PdC8O2N2H10I2 (P-1): theory against experiment

Volume: calculated: r2SCAN+rVV10 12.71 Å³/atom | expt.: 13.64 Å³/atom (293 K, diffraction)